DFT results

MACE-MPA-0+D3(BJ) (machine-learned potential) predicts that ordered Mg0.6Zn0.4O [No. 166] has an elastic constant C44 of 77.89 GPa.
revPBE gives L12 ZrIr3 [Pm-3m] an elastic constant C44 of 194.3 GPa, a Poisson's ratio (Voigt–Reuss–Hill average) of 0.261, a polycrystalline longitudinal elastic wave velocity v_l of 5.125 km s⁻¹, a transverse wave speed c_T in a polycrystalline solid of 2.916 km s⁻¹ and a θ_D from the mean sound velocity of 383.9 K.
PET-OMat-S (machine-learned potential) gives Ti7C3N4 [No. 107] an elastic constant C44 of 163.8 GPa, a Poisson's ratio (Voigt–Reuss–Hill average) of 0.224, a polycrystalline longitudinal elastic wave velocity v_l of 9.735 km s⁻¹, a transverse wave speed c_T in a polycrystalline solid of 5.808 km s⁻¹ and a θ_D from the mean sound velocity of 892.6 K.
MACE-MPA-0 (machine-learned potential) gives Sn2Ge3Si3 [P3m1] an elastic constant C44 of 26.13 GPa.
r²SCAN gives Al2Ru [No. 139] an elastic constant C44 of 183.5 GPa, a Poisson's ratio (Voigt–Reuss–Hill average) of 0.203, a polycrystalline longitudinal elastic wave velocity v_l of 7.660 km s⁻¹, a transverse wave speed c_T in a polycrystalline solid of 4.677 km s⁻¹ and a θ_D from the mean sound velocity of 642.5 K. As measured, Al2Ru (orthorhombic TiSi2 type, Fddd) has a Debye temperature of 520 K (ceramic, from elastic constants, ultrasonic pulse echo).
PET-MAD-S 1.6 (machine-learned potential) predicts that delta′-NbN [P63/mmc] has an elastic constant C44 of 172.2 GPa.
SevenNet-l3i5 (machine-learned potential) predicts that Zr4SiO10 [No. 166] has an elastic constant C44 of 142.6 GPa, a Poisson's ratio (Voigt–Reuss–Hill average) of 0.394, a polycrystalline longitudinal elastic wave velocity v_l of 7.326 km s⁻¹, a transverse wave speed c_T in a polycrystalline solid of 3.063 km s⁻¹ and a θ_D from the mean sound velocity of 467.6 K.
PET-MAD-S 1.6+D3(BJ) (machine-learned potential) predicts that diantimony trisulfide [No. 166] has an elastic constant C44 of 23.08 GPa.
PET-OMat-S (machine-learned potential) predicts that InB5Al2N8 [No. 119] has an elastic constant C44 of 129.1 GPa, a Poisson's ratio (Voigt–Reuss–Hill average) of 0.272, a calculated Vickers hardness (empirical relation) of 19.66 GPa, a polycrystalline longitudinal elastic wave velocity v_l of 9.955 km s⁻¹, a transverse wave speed c_T in a polycrystalline solid of 5.572 km s⁻¹ and a θ_D from the mean sound velocity of 912.4 K.
PBE+D3(BJ) predicts that HfSTe [No. 186] has an elastic constant C44 of 8.83 GPa and a Poisson's ratio (Voigt–Reuss–Hill average) of 0.310.
PET-MAD-S 1.6 (machine-learned potential) predicts that AlIn5P6 [No. 156] has an elastic constant C44 of 27.13 GPa, a Poisson's ratio (Voigt–Reuss–Hill average) of 0.292, a calculated Vickers hardness (empirical relation) of 4.918 GPa, a polycrystalline longitudinal elastic wave velocity v_l of 5.027 km s⁻¹, a transverse wave speed c_T in a polycrystalline solid of 2.725 km s⁻¹ and a θ_D from the mean sound velocity of 310.3 K.
r2SCAN+D3(BJ)-ATM predicts that Al2NP [No. 160] has an elastic constant C44 of 57.65 GPa.
PET-MAD-S 1.6 (machine-learned potential) predicts that ordered In0.5Al0.5Te [No. 166] has an elastic constant C44 of 25.34 GPa.
PET-OMat-S (machine-learned potential) gives InRh3Fe2 [No. 164] an elastic constant C44 of 58.24 GPa.
PET-MAD-S 1.6 (machine-learned potential) gives Ga3Pd4Si [No. 146] an elastic constant C44 of 50.04 GPa, a Poisson's ratio (Voigt–Reuss–Hill average) of 0.343, a polycrystalline longitudinal elastic wave velocity v_l of 4.637 km s⁻¹, a transverse wave speed c_T in a polycrystalline solid of 2.265 km s⁻¹ and a θ_D from the mean sound velocity of 310.6 K.
PET-OMat-S (machine-learned potential) gives Zn3Al5Au4 [No. 111] an elastic constant C44 of 5.72 GPa, a Poisson's ratio (Voigt–Reuss–Hill average) of 0.455, a polycrystalline longitudinal elastic wave velocity v_l of 3.431 km s⁻¹, a transverse wave speed c_T in a polycrystalline solid of 0.982 km s⁻¹ and a θ_D from the mean sound velocity of 125.5 K.
PET-OMAD-S (machine-learned potential) gives YSc4N5 [No. 166] an elastic constant C44 of 155.8 GPa, a Poisson's ratio (Voigt–Reuss–Hill average) of 0.184, a polycrystalline longitudinal elastic wave velocity v_l of 9.167 km s⁻¹, a transverse wave speed c_T in a polycrystalline solid of 5.704 km s⁻¹ and a θ_D from the mean sound velocity of 823.2 K.
MACE-MPA-0 (machine-learned potential) predicts that AlSc2N3 [No. 119] (remark: doubtful: it relaxed to a cell whose proportions differ from the given one's by over 8%) has an elastic constant C44 of 79.09 GPa.
MACE-MPA-0 (machine-learned potential) predicts that HfAl2MgO6 [No. 123] has an elastic constant C44 of 116.8 GPa, a Poisson's ratio (Voigt–Reuss–Hill average) of 0.251, a polycrystalline longitudinal elastic wave velocity v_l of 7.695 km s⁻¹, a transverse wave speed c_T in a polycrystalline solid of 4.435 km s⁻¹ and a θ_D from the mean sound velocity of 687.1 K.
PBEsol gives B2 InPd an elastic constant C44 of 56.84 GPa, a Poisson's ratio (Voigt–Reuss–Hill average) of 0.387, a polycrystalline longitudinal elastic wave velocity v_l of 4.116 km s⁻¹, a transverse wave speed c_T in a polycrystalline solid of 1.769 km s⁻¹ and a θ_D from the mean sound velocity of 230.9 K.
PET-MAD-S 1.6 (machine-learned potential) predicts that CaPbF4 [P4/mmm] has an elastic constant C44 of 25.13 GPa, a Poisson's ratio (Voigt–Reuss–Hill average) of 0.327, a polycrystalline longitudinal elastic wave velocity v_l of 4.497 km s⁻¹, a transverse wave speed c_T in a polycrystalline solid of 2.281 km s⁻¹ and a θ_D from the mean sound velocity of 305.8 K.
SevenNet-l3i5 (machine-learned potential) predicts that ordered Sr0.5Ba0.5HfO3 [No. 123] (at the lattice parameters of SrPbHf2O6) has an elastic constant C44 of 83.51 GPa, a Poisson's ratio (Voigt–Reuss–Hill average) of 0.256, a polycrystalline longitudinal elastic wave velocity v_l of 6.227 km s⁻¹, a transverse wave speed c_T in a polycrystalline solid of 3.567 km s⁻¹ and a θ_D from the mean sound velocity of 486.3 K.
EAM (force field) predicts that AlAg2Co [No. 166] has an elastic constant C44 of 38.65 GPa, a Poisson's ratio (Voigt–Reuss–Hill average) of 0.350, a polycrystalline longitudinal elastic wave velocity v_l of 4.885 km s⁻¹, a transverse wave speed c_T in a polycrystalline solid of 2.346 km s⁻¹ and a θ_D from the mean sound velocity of 315.3 K.
PET-OMAD-S (machine-learned potential) gives ordered Sn0.3Ge0.7 [No. 160] an elastic constant C44 of 24.74 GPa, a Poisson's ratio (Voigt–Reuss–Hill average) of 0.278, a calculated Vickers hardness (empirical relation) of 4.176 GPa, a polycrystalline longitudinal elastic wave velocity v_l of 4.054 km s⁻¹, a transverse wave speed c_T in a polycrystalline solid of 2.250 km s⁻¹ and a θ_D from the mean sound velocity of 250.9 K.
Stillinger-Weber (force field) gives HgZnS2 [P3m1] an elastic constant C44 of 22.81 GPa.
PBE gives RePb2LiO6 [No. 225] an elastic constant C44 of 51.23 GPa, a Poisson's ratio (Voigt–Reuss–Hill average) of 0.329, a polycrystalline longitudinal elastic wave velocity v_l of 3.971 km s⁻¹, a transverse wave speed c_T in a polycrystalline solid of 2.007 km s⁻¹ and a θ_D from the mean sound velocity of 285.4 K.
PET-OMAD-S (machine-learned potential) predicts that Al6RhIr [No. 187] has an elastic constant C44 of 35.97 GPa, a Poisson's ratio (Voigt–Reuss–Hill average) of 0.368, a polycrystalline longitudinal elastic wave velocity v_l of 5.711 km s⁻¹, a transverse wave speed c_T in a polycrystalline solid of 2.609 km s⁻¹ and a θ_D from the mean sound velocity of 361.0 K.
MACE-MPA-0 (machine-learned potential) gives Zn2MgSe3 [No. 156] an elastic constant C44 of 18.60 GPa, a Poisson's ratio (Voigt–Reuss–Hill average) of 0.315, a polycrystalline longitudinal elastic wave velocity v_l of 4.336 km s⁻¹, a transverse wave speed c_T in a polycrystalline solid of 2.253 km s⁻¹ and a θ_D from the mean sound velocity of 257.1 K.
PET-MAD-S 1.6 (machine-learned potential) predicts that TiWCSi [No. 160] has an elastic constant C44 of 111.8 GPa, a Poisson's ratio (Voigt–Reuss–Hill average) of 0.294, a polycrystalline longitudinal elastic wave velocity v_l of 6.138 km s⁻¹, a transverse wave speed c_T in a polycrystalline solid of 3.315 km s⁻¹ and a θ_D from the mean sound velocity of 469.9 K.
WC gives TiZn3 [Pm-3m] (on the lattice of VZn3) an elastic constant C44 of 117.8 GPa, a Poisson's ratio (Voigt–Reuss–Hill average) of 0.318, a polycrystalline longitudinal elastic wave velocity v_l of 5.809 km s⁻¹, a transverse wave speed c_T in a polycrystalline solid of 3.002 km s⁻¹ and a θ_D from the mean sound velocity of 422.0 K.
PBEsol predicts that body-centered cubic elemental tantalum has an elastic constant C44 of 77.14 GPa, a m.p. of 3007 K, a Poisson's ratio (Voigt–Reuss–Hill average) of 0.349, a polycrystalline longitudinal elastic wave velocity v_l of 4.225 km s⁻¹, a transverse wave speed c_T in a polycrystalline solid of 2.036 km s⁻¹ and a θ_D from the mean sound velocity of 261.4 K. When Ta (Im-3m) is measured, the C44 is 82.5 GPa (single crystal), the melting point is 3269 K (approximate), the Poisson's ratio is 0.35 (annealed), the longitudinal speed of sound is 4100 m/s, or 4.1 km/s (bcc), the transverse speed of sound is 2.066 km/s (cubic, 0 K) and the Debye temperature is 240 K (low-temperature value).
MACE-MPA-0 (machine-learned potential) predicts that ScNbO2 [R-3m] has an elastic constant C44 of 112.7 GPa, a Poisson's ratio (Voigt–Reuss–Hill average) of 0.341, a polycrystalline longitudinal elastic wave velocity v_l of 7.989 km s⁻¹, a transverse wave speed c_T in a polycrystalline solid of 3.921 km s⁻¹ and a θ_D from the mean sound velocity of 584.0 K.